Calculated properties

* AlGa4BN4Sb2 (Cm): r2SCAN+SOC (remark: doubtful: it includes the strain energy of another functional's geometry) enthalpy of formation -0.11 eV/atom
* CrVZrN3 (P3m1): RPA@PBEsol (remark: doubtful: it includes the strain energy of another functional's geometry) enthalpy of formation -1.02 eV/atom
* InB4N2As3 (R3m): PET-OMat-S (machine-learned potential) enthalpy of formation 0.15 eV/atom
* ordered ZrNbAl0.5Ga0.5 (I4mm): DFT-PBEsol enthalpy of formation -0.37 eV/atom
* Ca6AlSnO2 (Fm-3m): DFT-PBEsol enthalpy of formation -1.51 eV/atom
* intermetallic Ag5Mg3 (C2/m): DFT-HSE06 enthalpy of formation -0.17 eV/atom
* Co5Si (cobalt silicide) (Cmmm), ferromagnetic: DFT-r2SCAN (remark: doubtful: it includes the strain energy of another functional's geometry) enthalpy of formation -0.08 eV/atom
* SnHg2S2Te (I4/mmm): DFT-HSE06 (remark: doubtful: it includes the strain energy of another functional's geometry) enthalpy of formation -0.05 eV/atom
* YGeTeO6 (P312): r2SCAN+rVV10 (remark: doubtful: it includes the strain energy of another functional's geometry) enthalpy of formation -2.14 eV/atom
* ordered In0.5Ga0.5Bi (I-42d): DFT-HSE06 (remark: doubtful: it includes the strain energy of another functional's geometry) enthalpy of formation -0.05 eV/atom
* intermetallic MgYAu2 (P6_3/mmc): PET-OMAD-S (machine-learned potential) enthalpy of formation -0.80 eV/atom
* Sr2IrNi (R3m): DFT-PBEsol enthalpy of formation -0.15 eV/atom
* SrGeH6 (Fm-3m): DFT-r2SCAN enthalpy of formation 0.06 eV/atom
* intermetallic YGa2 (Cmcm): MACE-MPA-0 (machine-learned potential) (remark: doubtful: it relaxed to a cell whose proportions differ from the given one's by over 8%) enthalpy of formation -0.45 eV/atom; vs experiment: YGa2 (P6/mmm): formation enthalpy -0.7058 eV/atom (powder, high-temperature direct synthesis calorimetry)
* ordered Hf0.5Ti0.5NbSi2 (Pmmm): rMS-RPBEl (remark: doubtful: it includes the strain energy of another functional's geometry) enthalpy of formation -0.40 eV/atom
* LaOs2Zn2C (lanthanum osmium zinc carbide) (P4/mmm): r2SCAN+SOC enthalpy of formation -0.21 eV/atom